DFT results

PET-OMAD-S+D3(BJ) (machine-learned potential) predicts that MgHfIrAl (No. 216) has a volume of 16 Å³/atom.
r2SCAN gives RbScZnBr6 (P312) a volume of 35 Å³/atom.
PBEsol gives ordered LiTa0.5Nb0.5O2 (No. 187) (superlattice with 1/1 periodicity) a volume of 9 Å³/atom.
PET-OMat-S (machine-learned potential) gives Ba2CoO3 (No. 71) a volume of 18 Å³/atom.
HSE06 predicts that BeHgMg2S4 (R3m) has a volume of 21 Å³/atom.
r2SCAN gives ordered Cd0.2Hg0.8S0.4Se0.6 (No. 44) a volume of 28 Å³/atom.
r2SCAN gives BaCuSb (No. 63) a volume of 29 Å³/atom.
PBEsol gives Na3Au3H4F2 (No. 8) a volume of 15 Å³/atom.
HSE06 predicts that NaBiTi2O6 (No. 25) has a volume of 13 Å³/atom.
PBEsol predicts that CaIrSn (P4/nmm) (-1.5% biaxial strain in the (001) plane) has a volume of 22 Å³/atom.
LDA predicts that TaRh (No. 123) has a volume of 15 Å³/atom.
PBEsol predicts that Lu2PdAg (P4/mmm) (+1.5% uniaxial strain along [110]) has a volume of 21 Å³/atom.
r2SCAN gives HgCd3Se2Te2 (Amm2) a volume of 32 Å³/atom.
PBEsol gives Mg2CdNd (Fm-3m) a volume of 23 Å³/atom.
LDA predicts that Ti2Sn (P63/mmc) has a volume of 17 Å³/atom. As measured, it has a volume of 17.81 Å³/atom (diffraction).
HISS gives TiPd7 (Fm-3m) (-1.5% biaxial strain in the (001) plane) a volume of 15 Å³/atom.
PBEsol predicts that BaBiO2I (No. 107) has a volume of 24 Å³/atom. Experimentally, BaBiO2I (Cmcm) has a volume of 24.69 Å³/atom (diffraction).
HSE06+D3(BJ) predicts that InSe3 (No. 1) has a volume of 27 Å³/atom.
SG4 gives LaNiCuGa (No. 160) a volume of 18 Å³/atom.
SG4 gives CaZrSb2 (Cm) a volume of 27 Å³/atom.
r2SCAN gives LaIrNi (Imma) a volume of 18 Å³/atom.
PBEsol gives HfTiSi (P-62m) a volume of 17 Å³/atom.
r2SCAN gives SrCr2C2 (No. 139) a volume of 15 Å³/atom.
CAM-B3LYP predicts that SnO2 (Pbca) has a volume of 11 Å³/atom. As measured, SnO2 (P42/mnm) has a volume of 11.91 Å³/atom (diffraction).